MACE-MPA-0 (machine-learned potential) gives SrPbSn2O6 in I-42m a volume of 13.8 Å³/atom. PBE gives PdIr3GeSi in Pmma (at 6 GPa) a volume of 14.2 Å³/atom. SevenNet-0 (machine-learned potential) gives KFe2As2 in I4/mmm (-0.5% uniaxial strain along [100]) a volume of 19.9 Å³/atom. PET-OMAD-S (machine-learned potential) predicts that YScInN3 in P-3m1 (P-3m1 order with 0% unlike pairs) has a volume of 12.6 Å³/atom. LDA gives YSc2Ga2N5 in Imm2 a volume of 11.0 Å³/atom. PBE+D3 gives NaZnP in P4/nmm (+1.5% uniaxial strain along [001]) a volume of 18.5 Å³/atom. PET-OMat-S (machine-learned potential) gives B2 AuZn a volume of 16.2 Å³/atom. In experiments on it, the volume is 15.48 Å³/atom (diffraction). PET-OMAD-S+D3(BJ) (machine-learned potential) gives BiSbTe3 in R-3m (+1.5% uniaxial strain along [1-100]) a volume of 30.7 Å³/atom. PET-OMat-S (machine-learned potential) gives MgNiTi2O6 in R3 (at 5 GPa) a volume of 10.2 Å³/atom. GFN1-xTB (tight binding) predicts that ordered In0.25Ga0.75P in R3m has a volume of 23.2 Å³/atom. PBEsol predicts that HfZrNbN3 in I4mm (+1% biaxial strain in the (001) plane) has a volume of 11.4 Å³/atom. LDA gives Pt in Fm-3m a volume of 14.7 Å³/atom. Experiment gives it a volume of 15.08 Å³/atom (diffraction). SevenNet-0 (machine-learned potential) gives Ca2MoFeSi2 in P-4m2 (at 3 GPa) a volume of 18.8 Å³/atom. PBE predicts that ordered Hf0.5Zr0.5Si in Pmc21 (+1.6% biaxial strain in the (010) plane) has a volume of 17.9 Å³/atom. AM05 gives Pb3STe2 in I4/mmm a volume of 31.2 Å³/atom. PBEsol predicts that YAgOSe in R3m (at 12 GPa) has a volume of 16.1 Å³/atom. PBEsol predicts that Mn3Pt in P-4m2 (-2.25% biaxial strain in the (001) plane) has a volume of 12.3 Å³/atom. In the lab, unstrained Mn3Pt (Pm-3m) shows a volume of 14.08 Å³/atom (diffraction). PBEsol predicts that L12 TiPt3 in Pm-3m has a volume of 14.8 Å³/atom. When it is measured, the volume is 14.80 Å³/atom (diffraction). PET-OMAD-S (machine-learned potential) gives Al2NP in R3m (+1% uniaxial strain along [1-100]) a volume of 15.0 Å³/atom. r²SCAN+D3(BJ) gives YTlO3 in R32 a volume of 14.5 Å³/atom. SevenNet-0+D3(BJ) (machine-learned potential) gives Cu2InGaO4 in Pmma a volume of 12.6 Å³/atom. PBEsol gives ordered CdS0.5Se0.5 in P3m1 a volume of 26.3 Å³/atom. PET-MAD-S 1.6 (machine-learned potential) gives Na3Ag2F5 in Immm (+2% uniaxial strain along [001]) a volume of 13.5 Å³/atom. r2SCAN predicts that InGaNSb in P3m1 has a volume of 21.7 Å³/atom.